Computed values

Within r²SCAN, Ge5NbSiTi2 (space group C2, No. 5) (external pressure of 2 GPa) is found to have a unit cell dimension a of 4.880 angstrom, a length of lattice vector b of 8.431 angstrom, a cell length c of 6.731 angstrom, a calculated density of 6.954 g/cm3, a mean nearest-neighbour distance of 2.631 angstrom and a distance from germanium to the closest atom in its first coordination shell of 2.607 angstrom. InPd2Pt6 (space group Imm2, No. 44) (+0.75% isotropic strain within the (100) plane) was studied in r²SCAN, where its unit cell dimension a equals 3.890 angstrom, its length of lattice vector b equals 8.495 angstrom, its cell length c equals 8.506 angstrom, its calculated density equals 17.70 g/cm3, its mean nearest-neighbour distance equals 2.780 angstrom and its distance from indium to the closest atom in its first coordination shell equals 2.783 angstrom. Cu3FeS2Se2 (space group Cmm2, No. 35) was studied in r²SCAN, where its unit cell dimension a equals 7.548 angstrom, its length of lattice vector b equals 7.803 angstrom, its cell length c equals 5.427 angstrom, its calculated density equals 4.868 g/cm3 and its mean nearest-neighbour distance equals 2.279 angstrom. Ag4Co (space group Ibam, No. 72) (uniaxial strain ∥ [100]: +0.75%) was studied in GGA-PBEsol, where its unit cell dimension a equals 5.511 angstrom, its length of lattice vector b equals 12.42 angstrom, its cell length c equals 4.639 angstrom, its calculated density equals 10.26 g/cm3, its mean nearest-neighbour distance equals 2.584 angstrom and its distance from silver to the closest atom in its first coordination shell equals 2.594 angstrom. Within r²SCAN, As3Ga6InSb4 (space group R3m, No. 160) (-2% isotropic strain within the (0001) plane) is found to have a unit cell dimension a of 4.160 angstrom, a cell length c of 73.67 angstrom, a calculated density of 5.618 g/cm3, a mean nearest-neighbour distance of 2.544 angstrom, a distance from gallium to the closest atom in its first coordination shell of 2.451 angstrom and a longest Ga bond length in the first coordination shell of 2.660 angstrom. Measurements on C4H7I2NS2 (Cc) find a = 16.121, b = 5.95, c = 13.105 Å (293 K, X-ray diffraction, on the paper's own axes). Within r²SCAN, C4H7I2NS2 (space group Cc, No. 9) (uniaxial strain ∥ [010]: +1.6%) is found to have a unit cell dimension a of 16.25 angstrom, a length of lattice vector b of 6.085 angstrom, a calculated density of 2.512 g/cm3, a mean nearest-neighbour distance of 1.410 angstrom, a distance from nitrogen to the closest atom in its first coordination shell of 1.321 angstrom and a longest N bond length in the first coordination shell of 1.463 angstrom. As measured, unstrained CuZn (zhanghengite, Pm-3m) has a density of 8.32 g/cm³ (calculated from X-ray cell). As measured, unstrained CuZn (β-brass, CsCl type, Pm-3m) has a = 2.94 Å (298 K). beta-brass (CuZn) (+0.75% isotropic strain within the (111) plane) was studied in GGA-PBEsol, where its unit cell dimension a equals 2.923 angstrom, its calculated density equals 8.572 g/cm3, its mean nearest-neighbour distance equals 2.511 angstrom, its distance from copper to the closest atom in its first coordination shell equals 2.511 angstrom, its longest Cu bond length in the first coordination shell equals 2.538 angstrom and its strain along the (111) plane normal equals -0.488 %. Measurements on SiO2 (C2/c) find a = 7.143, c = 12.36 Å (coesite, 296 K, monoclinic setting with gamma = 120 deg, X-ray diffraction, on the paper's own axes) and a density of 2270 kg/m³, or 2.27 g/cm³ (α tridymite). coesite (silicon(IV) oxide) was studied in HSE, where its unit cell dimension a equals 7.192 angstrom, its length of lattice vector b equals 12.43 angstrom, its cell length c equals 7.178 angstrom, its calculated density equals 2.870 g/cm3, its mean nearest-neighbour distance equals 1.611 angstrom and its conventional unit-cell parameter β equals 119.9 degrees. CoGaGe (space group P4/nmm) (+2.4% biaxial strain in the (001) plane) was studied in GGA-PBEsol, where its unit cell dimension a equals 4.014 angstrom, its cell length c equals 5.387 angstrom, its calculated density equals 7.701 g/cm3, its mean nearest-neighbour distance equals 2.462 angstrom, its distance from germanium to the closest atom in its first coordination shell equals 2.452 angstrom and its longest Ge bond length in the first coordination shell equals 2.907 angstrom. In the lab, unstrained AsHf (TiAs type, P63/mmc) shows a = 3.765, c = 12.68 Å (298 K). Within r²SCAN, TiP-type AsHf (space group P63/mmc, No. 194) (+3% isotropic strain within the (0001) plane) is found to have a unit cell dimension a of 3.901 angstrom, a cell length c of 12.33 angstrom, a calculated density of 10.36 g/cm3, a mean nearest-neighbour distance of 2.701 angstrom, a distance from arsenic to the closest atom in its first coordination shell of 2.671 angstrom and a longest As bond length in the first coordination shell of 2.790 angstrom. In experiments on C20H20F6O4PS12 (P-1), a = 5.781, b = 9.22, c = 15.784 Å (single crystal, 293 K, single-crystal X-ray diffraction, on the paper's own axes). C20H20F6O4PS12 (space group P-1) (at 1.5 GPa) was studied in r2SCAN+D3(BJ), where its unit cell dimension a equals 5.423 angstrom, its length of lattice vector b equals 8.537 angstrom, its cell length c equals 15.80 angstrom, its calculated density equals 2.092 g/cm3, its mean nearest-neighbour distance equals 1.324 angstrom and its distance from phosphorus to the closest atom in its first coordination shell equals 1.613 angstrom. Ge5Se2Sn3Te6 (space group Cm, No. 8) was studied in GGA-PBEsol, where its unit cell dimension a equals 7.414 angstrom, its length of lattice vector b equals 4.206 angstrom, its cell length c equals 27.64 angstrom, its calculated density equals 6.350 g/cm3, its mean nearest-neighbour distance equals 2.839 angstrom and its conventional unit-cell parameter β equals 94.45 degrees. Within r²SCAN, PtRh3Y4 (space group P4/mmm, No. 123) is found to have a unit cell dimension a of 4.844 angstrom, a cell length c of 6.904 angstrom, a calculated density of 8.811 g/cm3, a mean nearest-neighbour distance of 2.970 angstrom, a distance from yttrium to the closest atom in its first coordination shell of 2.967 angstrom and a longest Y bond length in the first coordination shell of 2.981 angstrom. Within r²SCAN, NbAl8 (space group I4/mmm) is found to have a unit cell dimension a of 8.718 angstrom, a cell length c of 3.805 angstrom, a calculated density of 3.546 g/cm3 and a mean nearest-neighbour distance of 2.784 angstrom. In the lab, Ba2CuSi2O7 (P-421m) at ambient pressure shows a = 8.284, c = 5.313 Å (diffraction). Ba2CuSi2O7 (space group P-421m) (at 4 GPa) was studied in HSE, where its unit cell dimension a equals 8.232 angstrom, its cell length c equals 5.202 angstrom, its calculated density equals 4.771 g/cm3, its mean nearest-neighbour distance equals 1.804 angstrom, its distance from oxygen to the closest atom in its first coordination shell equals 1.594 angstrom and its longest O bond length in the first coordination shell equals 1.663 angstrom. Within r²SCAN, AgCr4MnSe8 (space group F-43m) is found to have a unit cell dimension a of 10.66 angstrom, a calculated density of 5.503 g/cm3 and a mean nearest-neighbour distance of 2.510 angstrom. Within r²SCAN, hexagonal zirconium(II) oxide (space group P-62m, No. 189) (external pressure of 15 GPa) is found to have a unit cell dimension a of 5.166 angstrom, a cell length c of 3.141 angstrom, a calculated density of 7.356 g/cm3, a mean nearest-neighbour distance of 2.149 angstrom, a distance from zirconium to the closest atom in its first coordination shell of 2.116 angstrom and a longest Zr bond length in the first coordination shell of 2.216 angstrom. Within HSE, BeCdSe3Zn (space group Imm2, No. 44) (uniaxial strain ∥ [010]: -2.4%) is found to have a unit cell dimension a of 3.954 angstrom, a length of lattice vector b of 3.857 angstrom, a cell length c of 17.65 angstrom, a calculated density of 5.229 g/cm3, a mean nearest-neighbour distance of 2.390 angstrom and a distance from beryllium to the closest atom in its first coordination shell of 2.278 angstrom. Ag2HgS2Se2Si (space group C2, No. 5) was studied in r²SCAN, where its unit cell dimension a equals 12.98 angstrom, its length of lattice vector b equals 5.691 angstrom, its cell length c equals 5.731 angstrom, its calculated density equals 5.792 g/cm3, its mean nearest-neighbour distance equals 2.329 angstrom and its conventional unit-cell parameter β equals 115.5 degrees. Within r²SCAN, Mn2Co4AlGe (space group P4/mmm) (-1.5% uniaxial strain along [001]) is found to have a unit cell dimension a of 4.031 angstrom, a cell length c of 5.590 angstrom, a calculated density of 8.138 g/cm3, a mean nearest-neighbour distance of 2.449 angstrom, a distance from germanium to the closest atom in its first coordination shell of 2.446 angstrom and a longest Ge bond length in the first coordination shell of 2.446 angstrom. Experiment gives unstrained Li4O5U (I4/m) a = 6.72, c = 4.451 Å (298 K, powder X-ray diffraction). Li4O5U (space group I4/m, No. 87) (+1.5% isotropic strain within the (001) plane) was studied in r²SCAN, where its unit cell dimension a equals 6.790 angstrom, its cell length c equals 4.405 angstrom, its calculated density equals 5.655 g/cm3, its mean nearest-neighbour distance equals 2.036 angstrom, its distance from uranium to the closest atom in its first coordination shell equals 2.026 angstrom and its longest U bond length in the first coordination shell equals 2.202 angstrom. Within r²SCAN, GaHf4Mo (space group P4/mcc, No. 124) is found to have a unit cell dimension a of 6.718 angstrom, a cell length c of 5.303 angstrom, a calculated density of 12.21 g/cm3 and a mean nearest-neighbour distance of 2.784 angstrom. Al2B6Sc (space group P6/mmm, No. 191) was studied in r²SCAN, where its unit cell dimension a equals 5.266 angstrom, its cell length c equals 3.354 angstrom, its calculated density equals 3.377 g/cm3 and its mean nearest-neighbour distance equals 1.963 angstrom. Experiment gives unstrained CsPbBr3 (orthorhombic, Pnma) a density of 4.87 g/cm³ (300 K). caesium lead bromide (space group Cmcm, No. 63) (uniaxial strain ∥ [100]: -2%) was studied in HSE, where its unit cell dimension a equals 4.443 angstrom, its length of lattice vector b equals 15.52 angstrom, its cell length c equals 11.48 angstrom, its calculated density equals 4.866 g/cm3, its mean nearest-neighbour distance equals 3.159 angstrom and its distance from lead to the closest atom in its first coordination shell equals 3.019 angstrom.